Computed values

Compound & Symmetry & System & experiment & Theory & Remark & Result \\
\hline
hexagonal ordered W$_{0.5}$Mo$_{0.5}$Se$_2$ & P-6m2 & +1.5% (0001) biaxial strain, out-of-plane dimension fixed & W0.5Mo0.5Se2 (monolayer, P63/mmc): optical gap 1.65 eV (monolayer, 12 K, photoluminescence) & GW (G0W0@PBEsol) & - & computed electronic band gap 1.2 eV \\
rhombohedral Mn$_3$SbBi & R-3m & - & - & PBE & - & E$_f$ 0.2 eV atom⁻¹ \\
monoclinic PbSi$_2$S & Cm & at a pressure of 4.5 GPa & - & r2SCAN+rVV10 & doubtful & N(E) within ~0.4 eV of E$_F$ 0.278 states/eV per atom \\
zinc-blende GaAs & F-43m & - & volume 22.59 Å³/atom (diffraction) & GFN1-xTB (tight binding) & - & cell volume per atom 24 A^3/atom \\
rhombohedral RuNiSi$_4$ & R-3m & - & - & MACE-MPA-0 (machine-learned potential) & - & frequency of the lowest Γ-point optical mode (negative values denote imaginary frequencies) 49.24 cm⁻¹ \\
trigonal TiCo$_6$Sn$_3$Si$_3$ & P3m1 & - & - & AM05 & - & N(E) within ~0.4 eV of E$_F$ 0.929 states/eV per atom; spin polarization ratio near the Fermi energy -0.04 %; largest local magnetic moment (spin contribution) 0.186 μB \\
hexagonal WCrP$_2$I$_2$ & P-6m2 & - & - & r2SCAN+rVV10 & doubtful: it includes the strain energy of another functional's geometry & E$_f$ 0.3 eV atom⁻¹ \\
tetragonal ZrO$_2$ & - & ε_[110] = +1%, uniaxial & - & rigid-ion Morse (force field) & doubtful & strain energy 2.159 meV atom⁻¹; applied uniaxial stress (σ > 0 for tension) 6.245 GPa \\
BaIr2B2 & I4/mmm & - & - & MS2 & doubtful: it includes the strain energy of another functional's geometry & E$_f$ -0.4 eV atom⁻¹ \\
monoclinic ordered Hf$_{0.25}$Ti$_{0.75}$O$_2$ & Cm & at a pressure of 10 GPa & - & MACE-MPA-0 (machine-learned potential) & - & cell volume per atom 12 A^3/atom \\
SnZnO2 & P4/nmm & - & - & PBE & doubtful: the gap is so narrow that the bands may be crossed or inverted & computed minimum direct band gap 1.210 eV \\
In2Si3O9 & P63/mcm & - & - & LDA & - & density ρ 4.487 g/cc; mean nearest-neighbour (NN) spacing 1.702 Å; a 6.230 Å; c 10.08 Å; mean bond length between the In site and its 6 nearest neighbours 2.200 Å \\